Computed values

Formula	Space group	System	experiment	Functional	Remark	Result
Ca6Mo5O24V	P-1	-	-	r2SCAN+U	-	bulk modulus 79 GPa
Cu2Se2SiTe2Zn	C2	neutral Te monovacancy, Te-rich	-	r2SCAN meta-GGA	-	formation energy 2.32 eV
La2Rh	R-3m	-	-	r2SCAN meta-GGA	-	volume 32.2 Å³/atom
B8EuF32Mg3	P1	-	-	r2SCAN+rVV10	the magnetic order is undecided	largest atomic moment 6.73 μB; magnetisation 0.16 T; lead of parallel spins over the best other order 0.0 meV per magnetic atom
Fe2MgO4	R-3m	-	Fe2MgO4 (alloy, Fd-3m): shear modulus = 80.1 GPa (ultrasonics at 300 MPa)	r2SCAN+U+rVV10	-	shear modulus 48.9 GPa; Young's modulus 132 GPa
In3O7Sb	P-1	-	-	r2SCAN meta-GGA	-	calculated band gap 1.63 eV
KAgZnSiO4	Pc	-	-	HSE06 hybrid DFT	-	calculated least direct gap 3.62 eV; density 4.48 g/cm³
Mo4SiTa	P42/mmc	-	-	r2SCAN meta-GGA	-	bulk modulus 249 GPa
Gd2O6Se	C2/c	-	-	r2SCAN meta-GGA	-	lowest optical vibration at Γ 78 cm⁻¹
In2Ni3Sr	P6/mmm	(20-21) face, no spin	-	r2SCAN meta-GGA	-	surface energy 1.15 J/m2
Ni2SnTe3	P21	(001) face	-	RPBE	-	adsorption energy of H by RPBE 0.19 eV; adsorption energy of CO by RPBE -0.66 eV; adsorption energy of H less that of CO by RPBE 0.85 eV
FeLi2O3	C2/m	element: O	-	r2SCAN+U	-	energy of a vacancy of O in a face 1.68 eV
Ag2Hg2LiMg2S10Tl3	C222	neutral Ag monovacancy	-	r2SCAN meta-GGA	-	change of the net moment by a vacancy 0.00 μB
Al2Si2Tb	P-3m1	-	volume = 20.00 Å³/atom (diffraction)	r2SCAN meta-GGA	-	volume 20.0 Å³/atom
AlCsGd2O10Ta2	P21/c	-	-	r2SCAN+rVV10	-	net magnetic moment 0.00 μB/atom
Cu3VO4	P-1	-	-	r2SCAN+U	-	bulk modulus 112 GPa